Benchmark for rutile-type MnF2

### Transverse speed of sound
| source | value | notes |
|---|---|---|
| vdW-DF2 | 2.64 km/s | calculated |
| revPBE | 2.69 km/s | calculated |
| DFT (r2SCAN) | 2.716 km/s | calculated |
| optB88-vdW | 2.62 km/s | calculated |
| PBEsol+U | 2.731 km/s | calculated |
| DFT-PBEsol | 2.616 km/s | calculated |
| r2SCAN+D4 | 2.66 km/s | calculated |
| DFT-PBE | 2.666 km/s | calculated |
| optB86b-vdW | 2.61 km/s | calculated |
| DFT (LDA) | 2.54 km/s | calculated |
| LAK | 2.56 km/s | calculated |
| BEEF-vdW | 2.73 km/s | calculated |
| RPBE | 2.69 km/s | calculated |
| vdW-DF-cx | 2.62 km/s | calculated |
| experiment | 2.841 km/s | rutile, 300 K, Hill average of single-crystal constants, pulse ultrasonic |
| experiment | 2.802 km/s | rutile, 298 K, isotropic Hill average from single-crystal elastic constants, ultrasonic pulse |
| experiment | 2.804 km/s | rutile, 298 K, isotropic Hill average from single-crystal elastic constants, resonance |
| experiment | 2.76 km/s | rutile, polycrystal |

### C44
| source | value | notes |
|---|---|---|
| RPBE | 24.5 GPa | calculated |
| hybrid DFT (HSE06) | 29.8 GPa | calculated |
| r2SCAN0 | 30.8 GPa | calculated |
| DFT-PBEsol | 25.8 GPa | calculated |
| DFT (LDA) | 26.2 GPa | calculated |
| DFT-PBE | 25.5 GPa | calculated |
| SCAN | 27.7 GPa | calculated |
| r2SCAN+D4 | 28.2 GPa | calculated |
| DFT (r2SCAN) | 27.9 GPa | calculated |
| LAK | 26.6 GPa | calculated |
| rev-vdW-DF2 | 25.8 GPa | calculated |
| PBE0 | 29.7 GPa | calculated |
| OFR2 | 25.4 GPa | calculated |
| HSEsol | 30 GPa | calculated |
| experiment | 32.01 GPa | single crystal, 200 K, ultrasonic velocity |
| experiment | 30.9 GPa | rutile, single crystal, resonance frequency |
| experiment | 31.85 GPa | rutile, single crystal, 300 K, ultrasonic velocity |

### Electronic dielectric constant
| source | value | notes |
|---|---|---|
| hybrid DFT (HSE06) | 2.28 | calculated |
| RPBE | 2.68 | calculated |
| r2SCAN+U with independent particles and HSE06's gap, on the r2SCAN+U structure | 2.24 | calculated |
| r2SCAN+U with independent particles and G0W0's gap, on the r2SCAN+U structure | 2.15 | calculated |
| revPBE | 2.71 | calculated |
| PBE0 | 2.27 | calculated |
| DFT-PBEsol | 3.04 | calculated |
| PBE+U | 2.41 | calculated |
| DFT (LDA) | 3.46 | calculated |
| r2SCAN+U and HSE06 | 2.28 | calculated |
| r2SCAN+U shifted to the HSE06 gap | 2.24 | calculated |
| BLYP | 2.85 | calculated |
| HSEsol | 2.33 | calculated |
| DFT-PBE | 2.85 | calculated |
| experiment | 2.25 | rutile, single crystal, along c, infrared reflectivity |